Simulation summary

Li₃NbO₄ in I4/mmm, No. 139, under biaxial strain of -1.5% in the (110) plane by r2SCAN meta-GGA → strain perpendicular to the (110) plane 0.729 %
BaTa₂O₆ in P3̄1m, No. 162, under biaxial strain of +1.6% in the (0001) plane by PET-OMat-S (machine-learned potential) → elastic strain energy 6.815 meV per atom, mean biaxial stress (tension positive) 4.237 GPa
InBiO2 in R-3m by HSE06 hybrid DFT → computed band gap 0.00 eV
InGaS2 in Cm by HSEsol → computed band gap 2.15 eV
CaMg₂H₆ in P4/mmm, No. 123 by r2SCAN+D3(BJ)-ATM → cell volume per atom 11.6 Å3/atom
Ni₅InP in P4/mmm, No. 123 by DFT (PBEsol) → cell volume per atom 12.0 Å3/atom
BaNi3 in R-3m, -1% uniaxial strain along [0001] by r2SCAN meta-GGA → electronic density of states near the Fermi level (within about 0.2 eV) 0.803 states/eV per atom, Fermi velocity averaged over the Fermi surface 3.180 10⁵ m/s, elastic strain energy 0.759 meV per atom, uniaxial stress (+ tensile, − compressive) -1.284 GPa
Ag₂SnCl₆ in R3̄, No. 148 by r2SCAN meta-GGA (remark: without LO-TO splitting) → highest-frequency Γ mode without LO–TO splitting 290 1/cm
GaAl3N4 in P-43m, +0.75% biaxial strain in the (001) plane by RS-DDH → computed minimum direct band gap 4.928 eV [experiment: Al0.75Ga0.25N (alloy, wurtzite, P63mc): band gap = 5.25 eV (film, 300 K, deep-UV photoluminescence)]
InGaNAs in R3m, No. 160 by MACE-MPA-0 (machine-learned potential) → cell volume per atom 19.5 Å3/atom
FeS in P4/nmm, No. 129, -2% uniaxial strain parallel to [100] by rVV10 → electronic density of states near the Fermi level (within about 0.2 eV) 0.557 states/eV per atom, Fermi velocity averaged over the Fermi surface 2.996 10⁵ m/s, elastic strain energy 1.830 meV per atom, uniaxial stress (+ tensile, − compressive) -1.794 GPa
B4 MgSe by DFT (PBEsol) → cell volume per atom 26.1 Å3/atom